Calculated properties

Al2 O6 Sr1 Ti1 (R32)
functional: LDA
theoretical direct gap E_g,dir: 1.902 eV

Cd1 Hg1 S6 Zr2 (R32), (0001) biaxial strain, ε = +0.8%
functional: PBE0@PBE
theoretical direct gap E_g,dir: 2.890 eV

Cd2SSe (Cm)
functional: HSE06@PBE
theoretical direct gap E_g,dir: 1.667 eV

Ge1 O8 Si2 Sn1 (Cmm2), uniaxial [100] strain of +3.6%
functional: LDA (VWN)
theoretical direct gap E_g,dir: 2.177 eV

CaSnZr2O6 (P4/mmm)
functional: HSE06@PBE
theoretical direct gap E_g,dir: 3.929 eV

Ga1 In1 N2 (Cm), uniaxial [100] strain of -1.5%
functional: PBEsol
theoretical direct gap E_g,dir: 0.332 eV
experimental value: In0.5Ga0.5N (alloy, wurtzite, P63mc): band gap 1.75 eV (film, 295 K, optical absorption)

Pb2SnTiO6 (Fm-3m)
functional: PBE0
remark: doubtful: the step to a band edge, which was taken from another method's bands, may not hold here
theoretical direct gap E_g,dir: 4.798 eV

In1 N3 Si1 Zn1 (Cc), (001) biaxial strain, ε_∥ = +2.4%, ε_⊥ = 0
functional: r2SCAN
theoretical direct gap E_g,dir: 2.113 eV